First-principles data

We ran Boltzmann equation in r2SCAN+U on nickel(II) orthosilicate (No. 227) and found that its r2SCAN+U average phonon linewidth-to-frequency ratio at 300 K is 1.0 %.
We ran hybrid DFT (HSE06) on InCuGeSe4 (No. 82) and found that its birefringence Δn (λ = 248 nm, HSE06 bands) is 0.229 and its HSE06 refractive index at 248 nm is 3.03.
We ran hybrid DFT (HSE06) on copper barium tin selenide (No. 40) and found that its assured HSE06 hole DOS effective mass is 0.96 m_e.
We ran DFT (r2SCAN) on Bi5TiLi11 (No. 8) and found that its net spin moment is 0.0 Bohr magnetons per atom.
When Ru2Mg3O9 (No. 2) is calculated with DFT (r2SCAN), the maximum local magnetic moment is 0.79 μ_B, the saturation magnetization is 0.00 T and the magnetic energy difference ΔE = E_other − E_FM (lowest-energy other order) is -32 meV per magnetic atom.
When ZrSeS2 (P21/m) is calculated with hybrid DFT (HSE06), the calculated bandgap is 1.3 eV.
When CuY3O (No. 62) is calculated with DFT (r2SCAN), the bulk modulus is 87 GPa.
When thallium(III) selenide (No. 15) is calculated with hybrid DFT (HSE06), the calculated bandgap is 1.1 eV.
We ran self-consistent phonons (a learned potential corrected by r2SCAN, on DFT's structure as the potential relaxed it when warm) on NiScSi (No. 62) (temperature: 300) and found that its static frequency of the softest supercell mode at 300 K from SCPH with an r2SCAN-corrected MLIP is 79 cm⁻¹, its static-limit frequency of the lowest-lying mode that doubles the unit cell, from SCPH at 300 K with a machine-learned potential corrected to the r2SCAN level is 79 cm⁻¹, its lowest static optical phonon frequency at Γ (SCPH, r²SCAN-corrected potential, 300 K) is 98 cm⁻¹, its σ^A (300 K, SCPH, r²SCAN-corrected MLIP, incl. zero-point motion) is 0.19, its volume at 300 K from SCPH with an r2SCAN-corrected machine-learned potential is 14.88 Å3/atom and its F_vib(300 K, SCPH, r2SCAN-corrected MLIP) is 6.4 meV atom⁻¹. As measured, it has a volume of 14.81 Å³/atom (diffraction).
When a ZnNi6Sb(100) slab (No. 225) is calculated with DFT (r2SCAN), the γ_surf is 1.9 J/m2.
When Mg5OS4 (No. 119) is calculated with DFT (r2SCAN), the shear modulus of elasticity is 26 GPa and the Young's modulus (Y) is 69 GPa.
When orthorhombic indium monosulfide is calculated with Boltzmann equation in r2SCAN+rVV10, the coherence fraction κ_C/(κ_P + κ_C) at 300 K from r2SCAN BTE calculations is 1.68 %, the lattice thermal conductivity anisotropy ratio κ_max/κ_min at 300 K (BTE, r2SCAN) is 2.36, the minimum over directions of the lattice thermal conductivity κ_l at 300 K from r2SCAN Boltzmann transport is 3.58 W/m-K, the mean ratio of phonon line width to phonon frequency at 300 K (DFT-BTE, r2SCAN) is 1.90 % and the isotropically averaged lattice contribution to the thermal conductivity at 300 K (vdW-corrected r2SCAN) is 5.95 W/m-K.
We ran Boltzmann equation in r2SCAN+U on NdCr3(BO3)4 (R32) (remark: without scattering by spins) and found that its κ_lat anisotropy ratio (max/min) at 300 K from BTE calculations using r2SCAN with a Hubbard U correction is 1.01, its smallest principal value of the r2SCAN+U lattice thermal conductivity tensor at 300 K is 8.00 W/m-K and its directionally averaged κ_L at 300 K (BTE, r2SCAN+U) is 8.04 W/m-K.
We ran DFT (r2SCAN) on MnPd19 (P4/mmm) and found that its net spin moment is 0.6 Bohr magnetons per atom.
We ran HSEsol on SnAl2MgAs4 (No. 121) and found that its net spin moment is 0.0 Bohr magnetons per atom.
We ran Boltzmann equation in PBEsol on Be3ZnSe4 (No. 160) (temperature: 300) and found that its directionally averaged lattice thermal conductivity κ_l at 300 K from the phonon BTE with PBEsol force constants is 27.00 W/m-K, its smallest principal value of the PBEsol BTE lattice thermal conductivity tensor at 300 K is 16.83 W/m-K, its ratio of highest to lowest directional lattice thermal conductivity at 300 K from the Boltzmann transport equation with PBEsol is 1.91, its mean relative phonon linewidth at 300 K (BTE, PBEsol) is 0.44 % and its coherence fraction κ_C/κ_L at 300 K (PBEsol, BTE) is 0.85 %.
When Ba5O13As3 (No. 176) is calculated with DFT (r2SCAN), the cell volume per atom is 18 Å3/atom.
When CoNi4O8 (No. 12) is calculated with hybrid DFT (HSE06), the net spin moment is 0.0 Bohr magnetons per atom.
We ran r2SCAN+rVV10 on FeB-type hafnium monosilicide and found that its enthalpy of formation is -0.9 eV per atom. In the lab, it shows a formation enthalpy of -34 kcal/mol (298 K, listed as formation energy).
When Sr7SiN6 (No. 60) is calculated with HSE06, with r2SCAN's spin-orbit correction, the calculated absorber energy bandgap (E_g) in the photodiode is 2.20 eV.
When NaTl-type LiCd (Fd-3m) is calculated with DFT (r2SCAN), the net spin moment is 0.0 Bohr magnetons per atom.
We ran DFT (r2SCAN) on HoCsO2 (No. 194) and found that its phononic thermal conductivity κ_ph parallel to the crystallographic a axis at 300 K from the BTE at the r2SCAN level is 8.91 W/m-K, its phonon thermal conductivity along b at 300 K from r²SCAN Boltzmann transport calculations is 8.91 W/m-K, its c-axis phonon thermal conductivity κ_ph at T = 300 K (Boltzmann transport equation, r²SCAN meta-GGA) is 4.91 W/m-K, its phonon mean free path at which the normalized cumulative κ_L reaches 0.5 (BTE with r2SCAN, T = 300 K) is 22.5 nm, its isotropic average of the lattice thermal conductivity tensor at 300 K without isotopic disorder (phonon Boltzmann equation, r2SCAN meta-GGA) is 7.58 W/m-K and its r2SCAN BTE 4ph share of heat-carrying phonon scattering at T = 300 K is 9.3 %.
We ran Boltzmann equation in the hybrid HSE06 on PbGd2Se4 (P2/m) and found that its off-diagonal share of the lattice thermal conductivity at 300 K in an HSE06 BTE calculation is 11.21 % and its mode-averaged relative phonon linewidth ⟨Γ/ω⟩ (HSE06 + BTE, 300 K) is 3.15 %.
When CuZn2AlTe4 (I-42m) is calculated with r2SCAN's bands fitted to HSE06's (with spin-orbit coupling), the band-gap energy of the bands employed, from HSE06 with spin-orbit coupling (SOC) is 1.93 eV.
When a Fe13Ge3(211) slab (No. 221) is calculated with DFT (r2SCAN), the γ_surf is 2.1 J/m2.
We ran DFT (r2SCAN) on a SnAl5Ca5(10-10) slab (No. 187) and found that its γ_surf is 0.9 J/m2.
When HfSnO4 (P2/c) is calculated with r2SCAN+U, the net spin moment is 0.0 Bohr magnetons per atom.
When Re4As6Se3 (No. 160) is calculated with DFT (r2SCAN) (remark: without scattering by electrons), the phononic thermal conductivity κ_ph parallel to the crystallographic a axis at 300 K from the BTE at the r2SCAN level is 12.60 W/m-K, the phonon thermal conductivity along b at 300 K from r²SCAN Boltzmann transport calculations is 12.60 W/m-K, the c-axis phonon thermal conductivity κ_ph at T = 300 K (Boltzmann transport equation, r²SCAN meta-GGA) is 13.00 W/m-K, the isotropic average of the lattice thermal conductivity tensor at 300 K without isotopic disorder (phonon Boltzmann equation, r2SCAN meta-GGA) is 12.87 W/m-K and the largest eigenvalue of κ_lat (r2SCAN, phonon BTE, T = 300 K) is 13.00 W/m-K.
When chalcopyrite LiInTe2 (I-42d) is calculated with r2SCAN+rVV10, the largest eigenvalue of κ_lat (r2SCAN, phonon BTE, T = 300 K) is 5.24 W/m-K.
We ran r2SCAN+U on Mo2WO6 (No. 136) and found that its maximum local magnetic moment is 1.67 μ_B, its saturation magnetization is 0.00 T and its magnetic energy difference ΔE = E_other − E_FM (lowest-energy other order) is -66 meV per magnetic atom.
We ran DFT (r2SCAN) on NbMoS4 (Pm) and found that its phonon-limited resistivity along the most conductive direction at 300 K is 109.30 μΩ·cm.
When ZrHfN2 (No. 166) is calculated with G0W0 from r2SCAN, the hot-electron lifetime at 2 eV (G0W0) is 7.5 fs, the inelastic mean free path (IMFP) of 2 eV electrons from G₀W₀ is 6.7 nm, the inelastic mean free path (IMFP) of 5 eV electrons from G₀W₀ is 1.0 nm, the hot-hole lifetime at 2 eV (G0W0) is 5.8 fs and the hole IMFP at 2 eV (G0W0) is 5.6 nm.